{"compound": "CuZnAs", "space_group": "Cmc21, #36", "method": "r2SCAN", "density of states within about 0.4 eV of the Fermi level [states/eV per atom]": 0.072}
{"compound": "(11-20) CsRbO surface", "space_group": "R3m, #160", "system": "4.1 Å film", "method": "LDA", "remark": "doubtful: it includes the strain energy of another functional's geometry", "surface energy [J/m2]": 0.23}
{"compound": "PdNi3Se6", "space_group": "R3, #146", "method": "HSE06", "density of states within about 0.4 eV of the Fermi level [states/eV per atom]": 0.425}
{"compound": "Hf3AlN", "space_group": "Cmcm", "system": "Ca substituting for Hf (14-fold site), 5.56% Ca", "method": "mBEEF", "density of states within about 0.4 eV of the Fermi level [states/eV per atom]": 0.495}
{"compound": "(11-20) Co2NiSi3 surface", "space_group": "P-3m1, #164", "system": "7.8 Å film", "method": "HSE06", "computed band gap [eV]": 0.00}
{"compound": "AgNCO", "space_group": "Cmcm, #63", "system": "Sc incorporated on the Ag sublattice (Sc_Ag), 12.5% Sc", "method": "HSEsol", "computed widest gap near the Fermi level [eV]": 1.652, "computed gap between filled and empty levels [eV]": 1.000, "experimental value": "undoped AgNCO (Cmcm): optical gap 4.0 eV (optical)"}
{"compound": "AgCu6Ga", "space_group": "Amm2, #38", "method": "BEEF-vdW", "computed band gap [eV]": 0.00}
{"compound": "Ba2LaRuO6", "space_group": "R-3, #148", "system": "Ca incorporated on the Ba sublattice (Ca_Ba), 1 in 6", "method": "r2SCAN", "remark": "not the ground state", "net spin moment of the cell [μB]": 9, "largest spin moment on one atom [μB]": 1.812}
{"compound": "cupric oxide (CuO)", "space_group": "P42/mmc, #131", "system": "Nb incorporated on the Cu sublattice (Nb_Cu), 1 in 16", "method": "r2SCAN", "lattice constant a [Å]": 2.897, "lattice constant c [Å]": 5.220, "mean distance from the doped site to its 4 nearest neighbours [Å]": 2.010, "change in volume per atom [%]": 0.245}
{"compound": "MgZr4InC2", "space_group": "P-6m2, #187", "system": "Sn incorporated on the In sublattice (Sn_In), 1 in 4", "method": "r2SCAN", "density of states within about 0.4 eV of the Fermi level [states/eV per atom]": 0.494}
{"compound": "TiRuRhZn", "space_group": "F-43m", "system": "(110) surface, 8.5 Å film", "method": "HSE06", "remark": "doubtful: it includes the strain energy of another functional's geometry", "surface energy [J/m2]": 2.20}
{"compound": "(001) Ti2W2C3 surface", "space_group": "C2/m, #12", "system": "10.3 Å film", "method": "HISS", "computed band gap [eV]": 0.00}
{"compound": "Y2ScZn", "space_group": "P4mm, #99", "method": "PET-OMAD-S (machine-learned potential)", "remark": "without LO-TO splitting", "highest zone-center phonon frequency [cm-1]": 177}
{"compound": "Hf2Sn3Se10", "space_group": "C2/m, #12", "system": "nanosheet, 2 layers", "method": "HSE03", "remark": "doubtful", "computed smallest direct gap [eV]": 0.766}
{"compound": "theta-Al2Cu", "method": "SCAN+rVV10", "density of states within about 0.4 eV of the Fermi level [states/eV per atom]": 0.328}
{"compound": "indium diiodide (InI2)", "space_group": "Pnna, #52", "system": "(001) slab, 11.0 Å film", "method": "PBEsol", "electron affinity [eV]": 4.21}
{"compound": "TaW3Mo2N6", "space_group": "Cm, #8", "system": "neutral Ta-on-W antisite defect (Ta_W) (site 3 of 3), 36-atom cell, from the pure elements", "method": "PBEsol", "formation energy [eV]": -2.15}
{"compound": "stannite-type Cu2HgSiTe4", "system": "Ag incorporated on the Si sublattice (Ag_Si), 1 in 5", "method": "optB88-vdW", "substitution energy [eV]": 0.49}
{"compound": "(10-10) SrCa2MgAu4 surface", "space_group": "R-3m, #166", "system": "5.7 Å film", "method": "PBEsol", "work function [eV]": 3.07}
{"compound": "Ta2Co", "space_group": "I4/mcm", "system": "Ge substituting for Co, 1 in 8", "method": "v2-sregTM", "density of states within about 0.4 eV of the Fermi level [states/eV per atom]": 0.924}
{"compound": "IrCo6Ni5", "space_group": "Cmmm, #65", "method": "HSE06", "remark": "doubtful: the cells may be in different spin or electronic states, so their differences needn't come from the stated change", "density of states within about 0.4 eV of the Fermi level [states/eV per atom]": 0.403, "spin polarisation near the Fermi level [%]": -44.92, "largest spin moment on one atom [μB]": 2.166}
{"compound": "Co5NiAl6", "space_group": "P2/m", "system": "(100) surface, 6.0 Å film", "method": "r2SCAN+rVV10", "work function [eV]": 4.96}
{"compound": "Ta5Pd", "space_group": "P4/mmm", "system": "(110) surface, 9.3 Å film", "method": "PBEsol", "work function [eV]": 4.69}
{"compound": "3R-gallium selenide", "system": "vanadium incorporated on the Se sublattice (site 2 of 2), 1 in 14", "method": "HLE16", "remark": "doubtful", "computed widest gap near the Fermi level [eV]": 0.809, "experimental value": "undoped GaSe (R3m): band gap 2.0 eV"}
{"compound": "Nb3SiN", "space_group": "Cmcm, #63", "system": "neutral B interstitial (B_i), 30-atom cell", "method": "HSE06", "density of states within about 0.4 eV of the Fermi level [states/eV per atom]": 0.364}
{"compound": "Ba2RuAlO6", "space_group": "Fm-3m, #225", "method": "r2SCAN+D3(BJ)", "remark": "not the ground state", "formation energy [eV/atom]": -2.58}
{"compound": "Au2Ag3", "space_group": "C2/m", "system": "neutral B interstitial, 30-atom cell, Ag-rich", "method": "PBEsol", "formation energy [eV]": 1.86}
{"compound": "KPbBi", "space_group": "P63mc, #186", "method": "PBEsol", "volume [Å³/atom]": 39.0}
{"compound": "(100) ZrMnGe2 surface", "space_group": "P4/nmm, #129", "system": "11.2 Å film", "method": "r2SCAN", "remark": "doubtful", "net magnetic moment [μB/atom]": 0.84}
{"compound": "FeIrPt6", "space_group": "C2/m", "method": "HISS", "density of states within about 0.4 eV of the Fermi level [states/eV per atom]": 0.410, "spin polarisation near the Fermi level [%]": -4.92, "largest spin moment on one atom [μB]": 3.887}
{"compound": "HCoOCl", "space_group": "P63mc", "system": "(11-20) surface, 8.2 Å film", "method": "r2SCAN+rVV10", "net magnetic moment [μB/atom]": 0.75}
{"compound": "La2Se2HF", "space_group": "P-6m2, #187", "system": "Cd incorporated on the La sublattice (Cd_La) (next to 3 H), 1 in 8", "method": "HSE06", "computed widest gap near the Fermi level [eV]": 2.337, "computed gap between filled and empty levels [eV]": 0.000}